First-principles data

With DFT-LDA, we obtain for BeSe (P4/nmm) (-0.5% uniaxial strain along [100]) an energy difference ΔE with respect to the unstrained lattice of 0.207 meV per atom and a tension-positive uniaxial stress of -0.669 GPa.
Calculations on SnNiLuLi (F-43m, cubic) with r²SCAN yield a formation energy from the elements of -0.60 eV per atom.
Calculations on Ga₅N₄As (Imm2, orthorhombic) with PET-OMat-S (machine-learned potential) yield a bulk elastic modulus of 129 GPa.
With r²SCAN, we obtain for SnWO₄ (Pnna, orthorhombic) (remark: without LO-TO splitting) a highest phonon wavenumber at q = 0 (without LO–TO splitting) of 975 cm-1. Measurements on it find a highest zone-centre phonon of 778 cm⁻¹ (powder, micro-Raman spectroscopy).
With HSE, we obtain for L10 AuCu (P4/mmm) a calculated energy band gap of 0.00 eV.
Calculations on Hg₃S₂Se (P31m, trigonal) with Stillinger-Weber (force field) yield a single-crystal elastic constant C44 of 20.08 GPa, a νH of 0.341, an isotropic aggregate VP of 3.412 km/s, a speed of sound (shear waves, polycrystal) of 1.678 km/s and an elastic Debye temperature θD of 189.1 K.
With r²SCAN, we obtain for ordered SrMo₂Si₀.₅Ge₁.₅C (I4mm, tetragonal) an electronic density of states near the Fermi level (within about 0.4 eV) of 0.441 states/eV per atom, a frequency of the highest optical mode at Γ in the computed cell of 699.3 cm-1 and a SrMo₂Si₂C–SrMo₂Ge₂C mixing energy (P4/mmm endmembers as reference) of -0.988 meV per atom.
Calculations on GaAgNiSr (R3m, rhombohedral) (on the lattice of SrNiCuGa) with HSE (remark: without LO-TO splitting) yield a highest phonon wavenumber at q = 0 (without LO–TO splitting) of 227 cm-1.
Calculations on CoLuH₆ (R-3m, rhombohedral) (+0.75% biaxial strain in the (0001) plane) with r²SCAN yield a lattice parameter a of 4.231 Å, a c of 10.91 Å, a density of 7.068 g/cm³, an average nearest-neighbor distance ⟨dNN⟩ of 1.603 Å, a shortest center-to-vertex distance in the Lu coordination polyhedron of 2.333 Å and a longest Lu–neighbour distance in the first coordination sphere of 2.333 Å.
Calculations on Zr3Rh2In3 (P-62m) with r²SCAN yield a calculated energy band gap of 0.00 eV.
With r2SCAN+rVV10, we obtain for Ta₂TiSi₂ (P4/mbm, tetragonal) a formation energy from the elements of -0.74 eV per atom.
With GGA-PBEsol, we obtain for AlIn2GaO6 (P-6m2) a polycrystalline shear modulus in the Voigt-Reuss-Hill approximation of 83.04 GPa, a VRH Young's modulus of 217.7 GPa, a single-crystal elastic constant C11 of 288.7 GPa, a single-crystal elastic constant C12 of 153.1 GPa and a single-crystal elastic constant C13 of 135.5 GPa.
With optB88-vdW, we obtain for Co8RhPt (P4/m) an electronic density of states near the Fermi level (within about 0.4 eV) of 1.293 states/eV per atom, a spin polarisation in the vicinity of the Fermi level of -51.48 % and a highest spin magnetic moment among all atomic sites of 1.705 μ_B.
With WC, we obtain for ordered KNa₀.₅Li₀.₅S₀.₅Se₀.₅ (Pmm2, orthorhombic) (+0.5% biaxial strain in the (100) plane) a mean atomic volume of 25.1 Å³/atom.
With HSE, we obtain for HgPb2Sn2Te5 (Imm2) a mean atomic volume of 32.2 Å³/atom.
Calculations on NiFe₂Hf₃ (P4/mmm, tetragonal) with HSE yield a mean atomic volume of 15.6 Å³/atom.
Calculations on AlIn₂SbAs₂ (P3m1, trigonal) with GGA-PBEsol yield a formation energy from the elements of -0.17 eV per atom.
Calculations on VHf₃N₄ (Pmm2, orthorhombic) with rev-vdW-DF2 (remark: doubtful: it includes the strain energy of another functional's geometry) yield a formation energy from the elements of -1.81 eV per atom.
With r²SCAN, we obtain for AgY₂Mg (P4/mmm, tetragonal) an electronic density of states near the Fermi level (within about 0.2 eV) of 0.910 states/eV per atom and an average vF of 3.063 10⁵ m/s.
With MS0, we obtain for WBi₆O₁₂ (R-3, rhombohedral) a formation energy from the elements of -1.44 eV per atom.
With GFN1-xTB (tight binding), we obtain for Al₂GaP₃ (Imm2, orthorhombic) (+2% uniaxial strain along [100]) a mean atomic volume of 21.9 Å³/atom.
Calculations on Ag₃SO₄F (P-43m, cubic) (-2% uniaxial strain along [110]) with r²SCAN yield a calculated Eg^dir of 2.236 eV.
With r²SCAN, we obtain for ordered In₀.₇₅Ga₀.₂₅N (Pm, monoclinic) (remark: without LO-TO splitting) a highest phonon wavenumber at q = 0 (without LO–TO splitting) of 626 cm-1.
Calculations on Zn₂AgCa₂ (Immm, orthorhombic) with vdW-DF-cx yield an electronic density of states near the Fermi level (within about 0.2 eV) of 0.587 states/eV per atom.